{"compound": "ZrNbO4F", "space_group": "No. 17", "method": "HSE06", "computed largest Eg near the Fermi energy [eV]": 4.708, "computed E_LUMO − E_HOMO [eV]": 4.708}
{"compound": "Ba2VN3", "space_group": "No. 63", "system": "nitrogen-site phosphorus (6-fold site), sublattice concentration 1/18", "method": "DD-RSH-CAM", "computed largest Eg near the Fermi energy [eV]": 2.429, "computed E_LUMO − E_HOMO [eV]": 2.429}
{"compound": "perovskite potassium nickel trifluoride", "space_group": "No. 221", "experimental value": "band gap = 6.2 eV (cubic perovskite, approximate value), ordered moment = 2.2 μB (cubic, for Ni, 4.2 K)", "method": "HSE06", "computed largest Eg near the Fermi energy [eV]": 6.254, "computed E_LUMO − E_HOMO [eV]": 6.254, "largest atomic spin magnetic moment [μB]": 1.760}
{"compound": "KCN4HO5", "space_group": "Cc", "method": "DD-RSH-CAM", "computed largest Eg near the Fermi energy [eV]": 6.756, "computed E_LUMO − E_HOMO [eV]": 6.756}
{"compound": "Sn6SiO8", "space_group": "No. 216", "system": "silicon-site vanadium, sublattice concentration 1/4", "method": "HSE06", "remark": "doubtful: a missing or small moment may come from starting with too little spin, or none", "computed largest Eg near the Fermi energy [eV]": 2.103, "computed E_LUMO − E_HOMO [eV]": 0.000}
{"compound": "beta-TaNO", "space_group": "No. 14", "experimental value": "band gap = 2.5 eV", "method": "rSCAN", "computed largest Eg near the Fermi energy [eV]": 2.322, "computed E_LUMO − E_HOMO [eV]": 2.322}
{"compound": "SrZrTeO6", "space_group": "No. 149", "system": "neutral zirconium self-interstitial, supercell size: 27 atoms", "method": "HSE06", "computed largest Eg near the Fermi energy [eV]": 3.323, "computed E_LUMO − E_HOMO [eV]": 3.323}
{"compound": "In6AlSb7", "space_group": "No. 8", "method": "HSE06", "computed largest Eg near the Fermi energy [eV]": 0.477, "computed E_LUMO − E_HOMO [eV]": 0.477}
{"compound": "NbW4S5Se5", "system": "selenium-site arsenic (site 1 of 5) in a sheet, sublattice concentration 1/10", "method": "HSE06", "computed largest Eg near the Fermi energy [eV]": 1.659, "computed E_LUMO − E_HOMO [eV]": 0.000}
{"compound": "bismuth tantalate", "space_group": "No. 30", "experimental value": "BiTaO4 (P-1): band gap = 3.06 eV (powder, UV-vis diffuse reflectance)", "method": "HSE06", "computed largest Eg near the Fermi energy [eV]": 4.551, "computed E_LUMO − E_HOMO [eV]": 4.551}
{"compound": "Sc3In2GaN6", "space_group": "P-3m1", "method": "PBEsol0", "computed largest Eg near the Fermi energy [eV]": 2.322, "computed E_LUMO − E_HOMO [eV]": 2.322}
{"compound": "molybdenum nitride trichloride", "space_group": "No. 2", "system": "neutral chlorine monovacancy (site 4 of 6), supercell size: 40 atoms", "method": "LDA", "computed largest Eg near the Fermi energy [eV]": 1.433, "computed E_LUMO − E_HOMO [eV]": 0.099}